When Zn3SSeTe (Cm) (-2.4% uniaxial strain along [010]) is calculated with HSE06@PBE, the calculated smallest direct gap is 1.737 eV.

We ran PBEsol on ZrTiO<sub>4</sub> (zirconium titanate) (P4/mmm) and found that its calculated smallest direct gap is 1.422 eV. Measurements on ZrTiO4 (alloy, Pbcn) find a band gap of 3.65 eV (diffuse reflectance at room temperature).

When K<sub>2</sub>TaNbO<sub>6</sub> (Pm) is calculated with rev-vdW-DF2, the calculated smallest direct gap is 2.280 eV.

When ZnHgSSe (P3m1) (at 1 gigapascals) is calculated with HSE06@PBE, the calculated smallest direct gap is 1.230 eV.

When HfC (hafnium(IV) carbide) (P6<sub>3</sub>mc) (biaxial ε<sub>∥</sub> = -1%, (0001) plane) is calculated with PBE0@PBE, the calculated smallest direct gap is 2.204 eV.

We ran GW (G₀W₀@LDA) on CsCl (Pm-3m) (-1.5% biaxial strain in the (110) plane) and found that its calculated smallest direct gap is 7.664 eV. When unstrained CsCl (Pm-3m) is measured, the band gap is 8.3 eV.

When W3MoS8 (Imm2) (+2% biaxial strain in the (010) plane) is calculated with r²SCAN, the calculated smallest direct gap is 1.554 eV. When Mo0.25W0.75S2 (alloy, P63/mmc) is measured, the optical gap is 1.9 eV (1 layer, reflectance contrast at room temperature).

When Ge<sub>3</sub>N<sub>4</sub> (trigermanium tetranitride) (P31c) is calculated with HSE06@PBE, the calculated smallest direct gap is 3.767 eV.

When Li<sub>2</sub>Pt<sub>4</sub>BiAsO<sub>8</sub> (P4mm) is calculated with PBE, the calculated smallest direct gap is 0.963 eV.

We ran PBEsol on a sheet of BN (+2.25% biaxial strain in its plane) and found that its calculated smallest direct gap is 4.465 eV.

When gamma-trisilicon tetranitride is calculated with HSE06, the calculated smallest direct gap is 4.709 eV. Experiment gives it a band gap of 4.8 eV (cubic spinel, powder, soft X-ray absorption and emission spectroscopy).

When Ga<sub>3</sub>Al<sub>2</sub>AsSb<sub>4</sub> (Imm2) (shear strain of +2.25% between the [100] and [001] directions) is calculated with PBE0, the calculated smallest direct gap is 1.591 eV.

We ran GW (G₀W₀@PBE) on cassiterite (tin(IV) oxide) (uniaxial strain ∥ [001]: +3%) and found that its calculated smallest direct gap is 2.087 eV. Experiment gives unstrained SnO2 (P42/mnm) a band gap of 3.5 eV (approximate).

We ran PBE0@PBE on AgCl (silver monochloride) (I4<sub>1</sub>/amd) and found that its calculated smallest direct gap is 3.959 eV. When AgCl (Fm-3m) is measured, the smallest direct gap is 5.15 eV (single crystal, direct transition at zone centre).

When Sc<sub>2</sub>GaAlN<sub>4</sub> (P3m1) (-3% equibiaxial strain in (0001), other strain components zero) is calculated with PBEsol, the calculated smallest direct gap is 3.015 eV.

We ran HSE06@PBE on In3GaAl2N6 (P3m1) and found that its calculated smallest direct gap is 1.644 eV.

When Na<sub>2</sub>Hf<sub>3</sub>Cl<sub>8</sub> (R3m) (+4.5% equibiaxial strain in (11-20), other strain components zero) is calculated with PBE0@PBE, the calculated smallest direct gap is 1.754 eV.

We ran PW91 on a 2D sheet of WTiMoS<sub>6</sub> (in-plane uniaxial ε = +0.5%, ⊥ shortest lattice translation) and found that its calculated smallest direct gap is 0.301 eV.

When Rb<sub>4</sub>SnS<sub>4</sub> (P-43m) is calculated with PBE0@PBE, the calculated smallest direct gap is 3.916 eV.

When Sc<sub>4</sub>InN<sub>5</sub> (C2/m) (uniaxial strain ∥ [010]: -1.5%) is calculated with r²SCAN, the calculated smallest direct gap is 1.689 eV.

We ran B3LYP on trigonal tellurium (+1% [1-100] uniaxial strain, lateral dimensions fixed) and found that its calculated smallest direct gap is 0.667 eV. Experiment gives unstrained Te (P3121) a band gap of 0.34 eV (direct).

We ran PBEsol on InGaAlSb<sub>3</sub> (Imm2) and found that its calculated smallest direct gap is 0.184 eV.

We ran rev-vdW-DF2 on orthorhombic SiSe2 (Ibam) (+1.5% biaxial strain in the (001) plane, other dimensions held) and found that its calculated smallest direct gap is 1.694 eV.

When a 2D sheet of WMoS<sub>2</sub>Se<sub>2</sub> (uniaxial strain ε<sub>xx</sub> = +3.2%, x ∥ shortest lattice vector) is calculated with HSE06, the calculated smallest direct gap is 1.881 eV.